Within HSE06 hybrid DFT, Ni_Ag in cubic AgAuTiMg (F-43m) (1/8 substitution) is found to have an energy of substitution of -0.3 eV.

Pd_Ag in tetragonal ZnAgBa4 (P4/mmm) (25% Pd substitution) was studied in HSE06 hybrid DFT, where its DOS within ~0.4 eV of EF equals 0.900 states/eV per atom.

Ta_Ag in L12 InAg3 (1/24 substitution) was studied in DFT (PBEsol) (remark: doubtful), where its energy of substitution equals 1.3 eV.

Measurements on Zn4KP3 (R-3m) find a = 4.045, c = 34.184 Å (200 K, diffraction). rhombohedral Zn4KP3 (R-3m) was studied in r2SCAN meta-GGA, where its cell length a equals 4.017 angstrom and its unit-cell edge length c equals 34.22 angstrom.